First-principles data

O5SSn2 (C2/m, No. 12) was studied in SCAN, where its volume equals 14.4 Å^3/atom.
Experiment gives unstrained Ir (Fm-3m) a volume of 14.15 Å³/atom (diffraction). hcp Ir (P63/mmc) (-3% biaxial strain in the (0001) plane) was studied in GFN1-xTB (tight binding), where its volume equals 15.0 Å^3/atom.
Within PET-OMat-S+D3(BJ) (machine-learned potential), Ge3Hf3N8 (P-6, No. 174) ((0001) in-plane biaxial strain of -3%) is found to have a volume of 14.1 Å^3/atom.
Within PBE, Al3N8Sc5 (Pm, No. 6) ((001) in-plane biaxial strain of -2.4%) is found to have a volume of 10.0 Å^3/atom.
Within PBEsol, O4SiSn (C2, No. 5) is found to have a volume of 17.8 Å^3/atom.
Within MACE-MPA-0 (machine-learned potential), GaAlO3 (Cm) is found to have a volume of 10.3 Å^3/atom.
AlSe (C2/m, No. 12) was studied in PET-MAD-S 1.6+D3(BJ) (machine-learned potential), where its volume equals 26.2 Å^3/atom.
Within PBEsol, GaInSb2 (Cm, No. 8) is found to have a volume of 31.5 Å^3/atom.
BiMnO2S (P4mm, No. 99) was studied in PBE, where its volume equals 16.4 Å^3/atom.
Measurements on TiTe2 (P-3m1) find a volume of 26.76 Å³/atom (diffraction). 1T-TiTe2 (P-3m1) was studied in PBE+D3(BJ), where its volume equals 25.1 Å^3/atom.
O5Se2Y2Zr2 (I4/mmm, No. 139) (pressure: 4 GPa) was studied in PET-OMat-S+D3(BJ) (machine-learned potential), where its volume equals 16.8 Å^3/atom.
Within PET-MAD-S 1.6 (machine-learned potential), GaIn3P4 (Cm, No. 8) ((100) in-plane biaxial strain of +0.5%) is found to have a volume of 24.5 Å^3/atom.
In the lab, unstrained O5Ti3 (C2/m) shows a volume of 10.93 Å³/atom (diffraction). O5Ti3 (C2/m, No. 12) ((100) in-plane biaxial strain of -0.5%) was studied in GFN1-xTB (tight binding), where its volume equals 9.9 Å^3/atom.
AgSSbSe (R3m, No. 160) was studied in LDA, where its volume equals 26.1 Å^3/atom.
CdZn2PSb (P4mm) was studied in PET-OMat-S (machine-learned potential), where its volume equals 23.7 Å^3/atom.
GeSi3C3Sn (R3m) (-0.5% uniaxial strain along [1-100]) was studied in PBEsol, where its volume equals 13.8 Å^3/atom.